Calculated properties

1. AlB2-type CrB₂ (space group P6/mmm): PET-OMat-S (machine-learned potential) shear modulus (Hill average) 161.5 GPa, Young's modulus (Hill average) 404.2 GPa, elastic constant C11 530.2 GPa, elastic constant C12 151.2 GPa, elastic constant C13 184.3 GPa, elastic constant C33 362.0 GPa [observed: shear modulus = 175 GPa (single crystal, 300 K, rectangular parallelepiped resonance), Young's modulus = 540 GPa, C11 = 583.7 GPa (single crystal, 300 K, rectangular parallelepiped resonance), C12 = 117.3 GPa (single crystal, 300 K, rectangular parallelepiped resonance), C13 = 119.7 GPa (single crystal, 300 K, rectangular parallelepiped resonance), C33 = 343.3 GPa (single crystal, 300 K, rectangular parallelepiped resonance)]
2. SiIBr2 (space group C2/m): r²SCAN+D3(BJ) volume 37.1 Å³ per atom
3. Zr₇Cr₆ (space group R3̄m): r2SCAN volume 17.1 Å³ per atom
4. Sb₂Si₃S₉ (space group P6₃/m), +2% biaxial strain parallel to (0001): GLLB-SC theoretical band gap 3.45 eV
5. SrPdS (space group I4₁md): HSE06 theoretical band gap 0.91 eV
6. Cu4AuIn (space group C2/m): vdW-DF-C09 energy of formation 0.01 eV per atom
7. MnRu₅Si₄ (space group P4/mmm): LDA (remark: not the ground state; doubtful) spin polarisation near the Fermi level 48.85 %
8. BaPbSc4O8 (space group F-43m): r2SCAN mean electron mass 1.03 electron masses
9. Ag₃AsSe₄ (space group P4̄3m): r2SCAN lattice constant a 5.935 Å, density 5.674 g/cm³, mean distance to the nearest neighbour 2.486 Å
10. CdCu₂O₃ (space group Cmmm): BLYP (remark: doubtful: it includes the strain energy of another functional's geometry) energy of formation -0.63 eV per atom
11. MgFePdPt (space group Pmm2): TM net moment 0.88 μB per atom
12. Pb₂Cd₂S₃Te (space group Amm2): SG4 energy of formation -0.33 eV per atom
13. Y₃Ag₄Al₂ (space group C2/m): r²SCAN+SOC theoretical band gap 0.00 eV
14. Ba3Mg2Cu2As4 (space group P-3m1), +2% uniaxial strain along [11-20]: PET-OMAD-S (machine-learned potential) volume 25.5 Å³ per atom
15. InTe (space group Fm3̄m): rSCAN density of states within about 0.2 eV of the Fermi level 0.478 states/eV per atom, mean Fermi velocity 9.539 10⁵ m/s
16. C₆H₁₄P₄O₄Te₂ (space group P1̄), -1.2% biaxial strain parallel to (001): rVV10 mean electron mass 0.89 electron masses
17. Zn₂SeS (space group P4̄m2): MVS theoretical smallest direct gap 2.884 eV
18. pyrite-type RuS2 (space group Pa-3): rev-vdW-DF2 shear modulus (Hill average) 124.5 GPa, Young's modulus (Hill average) 303.5 GPa, elastic constant C11 415.6 GPa, elastic constant C12 61.79 GPa, elastic constant C44 98.14 GPa
19. Nb₃GaN (space group Cmcm): r²SCAN+SOC volume 14.5 Å³ per atom
20. W₂RuPt (space group P4/mmm), at the lattice parameters of W₂RuNi: r²SCAN-L mean Fermi velocity 6.728 10⁵ m/s
21. FePtF6 (space group R-3): LDA (remark: doubtful: it includes the strain energy of another functional's geometry) energy of formation -1.78 eV per atom
22. CaPt₃Si₂ (space group P6/mmm): LDA (remark: doubtful: it includes the strain energy of another functional's geometry) energy of formation -0.87 eV per atom
23. PtAg7 (space group Fm-3m): vdW-DF-cx (remark: doubtful: it includes the strain energy of another functional's geometry) energy of formation -0.01 eV per atom
24. NbMoPtAl₅ (space group Pmm2): r2SCAN density 7.037 g/cm³, mean distance to the nearest neighbour 2.654 Å, lattice constant a 3.695 Å, lattice constant b 3.788 Å, lattice constant c 8.749 Å, mean distance from the Pt site to its 12 nearest neighbours 2.775 Å
25. C₂Cl₄N₃As (space group Cmcm): optB88-vdW (remark: doubtful: it includes the strain energy of another functional's geometry) energy of formation -0.07 eV per atom
26. Mg₄Pd₃Zn (space group R3̄m): LDA (remark: doubtful: it includes the strain energy of another functional's geometry) energy of formation -0.57 eV per atom
27. Cd5Hg3Se6Te2 (space group R3m), +1.5% uniaxial strain along [1-100], other dimensions held: HISS theoretical band gap 0.51 eV
28. Au₂Co₂TeO₆ (space group C2/m): MACE-MPA-0 (machine-learned potential) lowest optical phonon at the zone centre (negative if imaginary) 65.60 cm⁻¹
29. MgSnSb₂O₈ (space group C2/m): MACE-MPA-0+D3(BJ) (machine-learned potential) bulk modulus 72 GPa
30. Ti2CdI4 (space group C2/m), -0.8% biaxial strain in the (001) plane: r2SCAN longest distance from Cd to its first shell of neighbours 4.077 Å, strain normal to the (001) plane 0.215 %
31. La6GeTe3S2 (space group C2/m), -1.2% uniaxial strain along [010]: r²SCAN+SOC theoretical band gap 0.00 eV
32. SrCuMnGe₂ (space group I4̄m2), under uniaxial strain of +3% in the [001] direction: r2SCAN volume 19.7 Å³ per atom